Task: estimate the HSE result for tellurium(VI) oxide (space group Pnna, no. 52).
Answer: calculated energy gap 3.29 eV
Experimentally, TeO3 (VF3-type rhombohedral (phase I, beta-TeO3), R-3c) has a band gap of 3.25 eV (powder).

Q: What does DD-RSH-CAM give for orthorhombic cadmium diphosphide?
A: The calculated energy gap is 2.10 eV.
In the lab, CdP2 (P43212) shows a band gap of 2.06 eV (single crystal, 300 K).